* 1T-ZrTe2 (P-3m1, trigonal), Ca incorporated on the Zr sublattice, on 1 of 9 sublattice sites: r²SCAN+rVV10 lattice parameter a 4.032 angstrom, c lattice constant 6.652 angstrom, average distance from the dopant site to its 6 nearest neighbors 3.052 angstrom, change in average atomic volume 1.242 %
* SrMgZn2Si2 (C2/m, monoclinic): DFT (PBEsol) (remark: doubtful: the k-mesh, or the interpolation on it, may be too coarse) lattice parameter a 7.257 angstrom, cell parameter along the b axis 4.213 angstrom
* AgAsO3 (R-3), Cu substituting for Ag, 1 in 8: r2SCAN meta-GGA lattice parameter a 4.901 angstrom, c lattice constant 17.19 angstrom, average distance from the dopant site to its 3 nearest neighbors 1.958 angstrom, change in average atomic volume -0.004 %
* SnGe11 (Pm): r2SCAN meta-GGA lattice parameter a 7.052 angstrom, cell parameter along the b axis 4.067 angstrom, c lattice constant 9.970 angstrom
* AgSe2O5 (P-1, triclinic), Cu incorporated on the Ag sublattice, on 1 of 4 sublattice sites: rVV10 lattice parameter a 5.521 angstrom, cell parameter along the b axis 6.743 angstrom, c lattice constant 7.547 angstrom, average distance from the dopant site to its 4 nearest neighbors 1.962 angstrom, change in average atomic volume -1.751 %
* Sr2Sb (I4/mmm, tetragonal), Ga incorporated on the Sb sublattice, on 1 of 10 sublattice sites: r2SCAN meta-GGA (remark: doubtful: the cells may be in different spin or electronic states, so their differences needn't come from the stated change) lattice parameter a 5.020 angstrom, c lattice constant 17.94 angstrom, average distance from the dopant site to its 9 nearest neighbors 3.499 angstrom, change in average atomic volume -0.440 %
* Ca5ZnO6 (C2/m), Hg substituting for Zn, 1 in 4: r2SCAN meta-GGA lattice parameter a 5.798 angstrom, cell parameter along the b axis 10.05 angstrom, c lattice constant 5.792 angstrom, average distance from the dopant site to its 6 nearest neighbors 2.454 angstrom, change in average atomic volume 1.520 %
* Hf2TiS2Se4 (P-3m1, trigonal): r²SCAN+D3(BJ) lattice parameter a 3.648 angstrom, c lattice constant 18.05 angstrom
* HfS3 (P21/m), Zr substituting for Hf, 1 in 12: r²SCAN+D3(BJ) lattice parameter a 5.107 angstrom, cell parameter along the b axis 3.598 angstrom, c lattice constant 8.973 angstrom, average distance from the dopant site to its 8 nearest neighbors 2.635 angstrom, change in average atomic volume 0.207 %
* ScCoCuIn (F-43m): r2SCAN meta-GGA lattice parameter a 6.349 angstrom
* CrRu8 (I4/mmm): DFT (PBEsol) lattice parameter a 7.958 angstrom, c lattice constant 3.746 angstrom, density 12.04 g/cm^3, mean nearest-neighbour distance 2.632 angstrom, mean bond length at the Ru site for 12-fold coordination 2.653 angstrom
* CrAs2 (C2/m, monoclinic): r2SCAN meta-GGA lattice parameter a 8.842 angstrom, cell parameter along the b axis 3.200 angstrom, c lattice constant 7.399 angstrom, density 7.398 g/cm^3, mean nearest-neighbour distance 2.462 angstrom, cell angle beta (conventional cell) 120.1 degrees
* PdAgF6 (P-1, triclinic): r2SCAN meta-GGA lattice parameter a 4.984 angstrom, cell parameter along the b axis 5.021 angstrom, c lattice constant 10.11 angstrom; vs observed: a = 5.023, b = 5.085, c = 9.976 Å (powder, on the paper's own axes)
* Ga3Al3PSb5 (Pmm2, orthorhombic): r2SCAN meta-GGA lattice parameter a 4.273 angstrom, cell parameter along the b axis 4.278 angstrom, c lattice constant 18.12 angstrom
* CuSbF6 (Fm-3m, cubic), Ti incorporated on the Sb sublattice, on 1 of 4 sublattice sites: r2SCAN meta-GGA lattice parameter a 7.988 angstrom, average distance from the dopant site to its 6 nearest neighbors 1.900 angstrom, change in average atomic volume -2.867 %
* half-Heusler GdPdBi: DFT (PBEsol) lattice parameter a 6.665 angstrom, density 10.61 g/cm^3, mean nearest-neighbour distance 2.886 angstrom, shortest interatomic contact 2.886 angstrom; vs observed: a = 6.68 Å (single crystal, XRD on crystal facets)
* Ba2VS4 (P21/m), Cr substituting for V, 1 in 4: r2SCAN meta-GGA lattice parameter a 6.825 angstrom, cell parameter along the b axis 6.691 angstrom, c lattice constant 8.981 angstrom, average distance from the dopant site to its 4 nearest neighbors 2.178 angstrom, change in average atomic volume -0.307 %
* Y2InAlN4 (Pm, monoclinic), Pb incorporated on the Al sublattice, on 1 of 4 sublattice sites: r2SCAN meta-GGA lattice parameter a 5.530 angstrom, cell parameter along the b axis 3.662 angstrom, c lattice constant 6.300 angstrom, average distance from the dopant site to its 4 nearest neighbors 2.422 angstrom, change in average atomic volume 3.356 %
* TaRh8 (I4/mmm, tetragonal): r2SCAN meta-GGA lattice parameter a 8.151 angstrom, c lattice constant 3.834 angstrom, density 13.09 g/cm^3, mean nearest-neighbour distance 2.699 angstrom, shortest interatomic contact 2.686 angstrom
* CaTiN2 (Pmmn, orthorhombic), P incorporated on the N sublattice (6-fold site), on 1 of 16 sublattice sites: r2SCAN meta-GGA lattice parameter a 3.747 angstrom, cell parameter along the b axis 3.851 angstrom, c lattice constant 7.706 angstrom, average nearest-neighbor distance at the doped site 2.273 angstrom, change in average atomic volume 4.074 %
* B1 PbSe: r2SCAN meta-GGA lattice parameter a 6.179 angstrom; vs observed: a = 6.15 Å (300 K)
* Hf4ZrS9Te (P3m1, trigonal): r²SCAN+D3(BJ) lattice parameter a 3.666 angstrom, c lattice constant 29.89 angstrom
* Ni3Zn3Ga (R-3m, rhombohedral): r2SCAN meta-GGA lattice parameter a 7.976 angstrom, c lattice constant 4.933 angstrom, density 8.100 g/cm^3, mean nearest-neighbour distance 2.445 angstrom, mean bond length at the Zn site for 6-fold coordination 2.452 angstrom
* BaPtTe (P6_3/mmc, hexagonal): r2SCAN meta-GGA lattice parameter a 4.661 angstrom, c lattice constant 9.320 angstrom